Computed values

When triclinic Si2As3PO14 (P1, no. 1) (-2% isotropic strain within the (001) plane) is calculated with RPBE, the calculated E_g (direct) is 2.894 eV.
Measurements on Lu2Si2O7 (C2/m) find an optical gap of 7.15 eV (10 K, exciton peak in synchrotron VUV luminescence excitation). When monoclinic Lu2Si2O7 (P2_1/m, no. 11) is calculated with DFT (PBEsol), the calculated E_g (direct) is 5.013 eV.
We ran HSE06@PBE on orthorhombic WMoO6 (Cmcm, no. 63) (-4.5% isotropic strain within the (001) plane) and found that its calculated E_g (direct) is 1.663 eV.
We ran DFT (PBE) on tetragonal Sn5SSeTe3 (I4mm, no. 107) (lattice fixed to that of Pb5SSeTe3) and found that its calculated E_g (direct) is 0.331 eV.
We ran r2SCAN+D3(BJ)-ATM on rhombohedral Sc2InGaO6 (R3, no. 146) (+1% isotropic strain within the (11-20) plane) and found that its calculated E_g (direct) is 4.487 eV.
When trigonal Al8Se5S3 (P3m1, no. 156) (lattice fixed to that of Ga8Se5S3) is calculated with HSE06@PBE, the calculated E_g (direct) is 2.904 eV.
When HfSSe (P3m1) is calculated with hybrid DFT (HSE06), the calculated E_g (direct) is 2.393 eV.
When tetragonal Ba3Zr2TiO9 (P4/mmm, no. 123) (+1% axial strain in the [110] direction) is calculated with hybrid DFT (HSE06), the calculated E_g (direct) is 3.409 eV.
We ran GW (G0W0 from PBE) on monoclinic SiS2 (P2_1/c, no. 14) and found that its calculated E_g (direct) is 4.522 eV.
We ran HSE06@PBE on MgCd4ZnS6 (P3m1) (+2.4% biaxial strain in the (10-10) plane, other dimensions held) and found that its calculated E_g (direct) is 2.121 eV.
As measured, AlSb (F-43m) has a smallest direct gap of 2.22 eV (single crystal, 300 K, p-type, electroreflectance). We ran DFT (PBEsol) on wurtzite AlSb and found that its calculated E_g (direct) is 0.968 eV.
In the lab, unstrained WSe2 (P63/mmc) shows a smallest direct gap of 1.62 eV (300 K, piezoreflectance). When 2H-WSe2 (sheared by +4.5% between the [1-100] and [0001] axes) is calculated with GFN1-xTB (tight binding), the calculated E_g (direct) is 1.965 eV.
Experimentally, NaNbO3 (Pbcm) has a smallest direct gap of 4.45 eV (295 K, spectroscopic ellipsometry). We ran GW (G0W0 from PBE) on tetragonal NaNbO3 (P4/mbm) and found that its calculated E_g (direct) is 3.217 eV.
When tetragonal HfZr3O8 (I-42m, no. 121) (+2.25% isotropic strain within the (001) plane) is calculated with HSE06@PBE, the calculated E_g (direct) is 5.840 eV.
When MgCdPb2O4 (Pm) (+3.6% shear strain between [001] and [010]) is calculated with HSE06@PBE, the calculated E_g (direct) is 3.110 eV.
As measured, Cd2ZnSe3 (alloy, P63mc) has a band gap of 1.99 eV (295 K, photoluminescence). We ran DFT (PBE) on Cd2ZnSe3 (P3m1) and found that its calculated E_g (direct) is 0.538 eV.
Measurements on NaI (Fm-3m) find a band gap of 5.9 eV (rock salt, mostly low-temperature values). We ran GW (G0W0 from PBE) on rocksalt NaI and found that its calculated E_g (direct) is 5.653 eV.
In the lab, PbWO4 (I41/a) shows an optical gap of 3.8 eV (Urbach fit of room-temperature absorption edge). When scheelite-type PbWO4 is calculated with r2SCAN+rVV10, the calculated E_g (direct) is 3.673 eV.
We ran HSE06@PBE on SnGe2Si3N8 (Pm) (+1% uniaxial strain along [001]) and found that its calculated E_g (direct) is 3.729 eV.
Measurements on unstrained PbHfO3 (perovskite, Pbam) find a band gap of 3.4 eV (optical measurement). When PbHfO3 (P4mm) (on the lattice of PbTiO3) is calculated with hybrid DFT (HSE06), the calculated E_g (direct) is 3.522 eV.
Experimentally, SiC (F-43m) has a smallest direct gap of 6.0 eV (cubic, 300 K). We ran PBE0@PBE on 3C-SiC and found that its calculated E_g (direct) is 6.384 eV.
We ran PBE0@PBE on monoclinic SnSi2O6 (C2, no. 5) (sheared by +5.4% between the [001] and [010] axes) and found that its calculated E_g (direct) is 6.174 eV.
When trigonal Al2SeS (P3m1, no. 156) (under 4.5 GPa) is calculated with rev-vdW-DF2, the calculated E_g (direct) is 2.326 eV.
In experiments on CsPbClBr2 (alloy, Pnma) at ambient pressure, the band gap is 2.59 eV. We ran hybrid DFT (HSE06) on tetragonal CsPbClBr2 (P4/mmm, no. 123) (under 0.5 GPa) and found that its calculated E_g (direct) is 2.473 eV.
We ran HSEsol on an atomically thin sheet of AgBiCl4 (lattice fixed to that of NaBiCl4) and found that its calculated E_g (direct) is 2.796 eV.
When tetragonal CsKF2 (P4/mmm, no. 123) is calculated with HSE06@PBE, the calculated E_g (direct) is 7.229 eV.
Measurements on MgO (magnesia, Fm-3m) find a band gap of 7.8 eV. When wurtzite MgO (P6_3mc, no. 186) is calculated with DFT (PBE), the calculated E_g (direct) is 3.045 eV.
Experimentally, SnO2 (rutile, P42/mnm) has a band gap of 3.62 eV (298 K). When SnO2 (C2221) is calculated with HSEsol, the calculated E_g (direct) is 3.658 eV.
When In3Ga5P8 (P3m1) is calculated with DFT (PBE), the calculated E_g (direct) is 0.621 eV.
When tetragonal PbZrO3 (P4mm, no. 99) is calculated with DFT (PBE), the calculated E_g (direct) is 2.689 eV.
When orthorhombic AuSi2N3 (Cmc2_1, no. 36) (-1.2% isotropic strain within the (100) plane) is calculated with DFT (PBEsol), the calculated E_g (direct) is 1.694 eV.
When monoclinic As3SbSeTe5 (Cm, no. 8) is calculated with DFT (PBE), the calculated E_g (direct) is 0.274 eV.